DFT results

Mg8Ag6Sn [R-3] | PBEsol | volume: 20.6 Å³/atom
BaNb₂O₆ [Pbam, No. 55] | SevenNet-0 (machine-learned potential) | volume: 14.6 Å³/atom; vs measured: BaNb2O6 (P21/c): volume = 13.86 Å³/atom (diffraction)
ordered In₀.₅Al₀.₅Se [P1̄, No. 2] | PET-OMat-S (machine-learned potential) | volume: 29.4 Å³/atom
Cu2ZnPbS4 [Pmn21] | PET-OMAD-S (machine-learned potential) | volume: 20.1 Å³/atom